At the r2SCAN level, intermetallic Mn5Al6 (Immm) shows an enthalpy of formation of -0.26 eV per atom.
According to HSE06, barium thorium oxide (Ba2ThO4) (Pbam) has a calculated Eg^dir of 4.69 eV.
At the r2SCAN level, La2Be2O5 (C2/c) shows a calculated Eg^dir of 4.57 eV.
According to band alignment in G0W0 (on r2SCAN's bands), the (100) surface plane of yttrium monoaluminate (YAlO3) (Pnma) (remark: about 0.4 eV less on a face of like energy) has a G0W0 ionization potential of 8.62 eV and an E_vac − E_CBM (G0W0, most stable face) of 0.24 eV.
According to an optimally tuned hybrid, alpha-dilithium oxide has a calculated band gap of 8.40 eV. Measurements on Li2O (Fm-3m) find a band gap of 8.0 eV (single crystal).
According to HSE06, BaSe2S (P-42_1m) has a calculated Eg^dir of 2.02 eV and a calculated electronic band gap Eg with SOC included of 1.85 eV.
According to r2SCAN, a neutral Ti vacancy in Ti5Si (R32) has a change in net magnetic moment per vacancy of 3.17 μB.
At the r2SCAN level, BaMgPF (P4/nmm) shows a crystallographic density Dx of 3.96 g/cm³, an E_hull (compound itself excluded from the hull) of -30 meV per atom and an E_coh per atom of 4.31 eV per atom.
At the r2SCAN+rVV10 level, a neutral Cd vacancy in Cu2CdGeTe2S2 (C2) shows a change in net magnetic moment per vacancy of 0.00 μB.
At the r2SCAN level, ThCr2Si2C (P4/mmm) (remark: the magnetic order is undecided) shows a magnetic moment per atom of 0.00 μB/atom.
According to r2SCAN, CaPt3Si2 (C2/m) has an incompressibility of 142 GPa.
At the r2SCAN level, Ag24FeSb7O32 (P1) shows an enthalpy of formation of -0.75 eV per atom.
At the HSE06 level, Ba3GeO (Pnma) shows a calculated Eg^dir of 0.58 eV and a calculated electronic band gap Eg with SOC included of 0.57 eV. As measured, Ba3GeO (Pnma) has an optical gap of 0.58 eV (at an unstated temperature, by diffuse reflectance, on a polycrystal).
At the r2SCAN level, CsUO3F (P2_1/m) shows a magnetic moment per atom of 0.00 μB/atom.
At the HSE06 level, AgAlTeS (Cc) shows a calculated band gap of 2.40 eV.
According to r2SCAN, magnesium cadmium oxide (MgCd4O5) (R-3m) has a shear modulus of 60 GPa and an elastic modulus of 159 GPa.